## Si4GeC2Sn (space group Pm), +4.5% (100) biaxial strain
SevenNet-0 (machine-learned potential) results
volume per atom: 17 Å³/atom

## simple cubic As
GGA-PBEsol results
volume per atom: 20 Å³/atom
observed: As (R-3m): volume 21.33 Å³/atom (78 K, diffraction)

## ScTaO4 (space group P-4m2), under 10 GPa
PET-OMAD-S+D3(BJ) (machine-learned potential) results
volume per atom: 10 Å³/atom

## ScBN2 (space group P3m1)
GGA-PBE results
volume per atom: 10 Å³/atom